formula  symmetry  case  functional  remark  result  experiment
Cr2 V3  #139  -  WC  -  density of states within about 0.2 eV of the Fermi level 1.179 states/eV per atom  -
La1 Zn5  #216  -  DFT-HSE06  -  density of states within about 0.2 eV of the Fermi level 0.290 states/eV per atom  -
Hg1 Ti1  #129  -  DFT-r2SCAN  -  volume 19 Å³ per atom  Hg1 Ti1 (P4/mmm): volume 18.29 Å³/atom (diffraction)
Co2 Ni3 Si10  #71  +2.4% (001) biaxial strain  DFT-r2SCAN  -  volume 13 Å³ per atom  -
Co4 Ir3 Rh1  #99  -  optB88-vdW  -  computed band gap 0.0 eV  -
NiWO4  P2/c  -  sX-LDA  -  largest spin moment on one atom 1.820 μB  ordered moment 2.25 μB (for Ni, by neutron diffraction, on a single crystal)
Ag1 Cu2 Ir3  #156  +0.5% (10-10) biaxial strain  DFT-PBEsol  -  volume 14 Å³ per atom  -
C3 Nb2 V2  #12  -  PET-MAD-S 1.6 (machine-learned potential)  without LO-TO splitting  highest zone-center phonon frequency 690 cm⁻¹  -
Pb4 Se3 Sn1 Te2  #166  -  DFT-r2SCAN  doubtful  hole mass (harmonic mean over directions) 0.113 m_e  -
Ag1 Au1 Cu2  #123  -  DFT (LDA)  -  density of states within about 0.2 eV of the Fermi level 0.255 states/eV per atom; mean Fermi velocity 8.831 10⁵ m/s; shear modulus (Hill average) 44.56 GPa; Young's modulus (Hill average) 123.2 GPa; elastic constant C11 227.0 GPa; elastic constant C12 136.3 GPa  -
O3 Pd1 Te1  #11  (001)-plane biaxial strain: +2%, cell clamped out of plane  evGW0@PBEsol  -  computed smallest direct gap 2.173 eV; median energy of the optical transitions 6.660 eV  -
Ta5W3  R32  -  DFT-PBEsol  -  density of states within about 0.2 eV of the Fermi level 1.070 states/eV per atom  -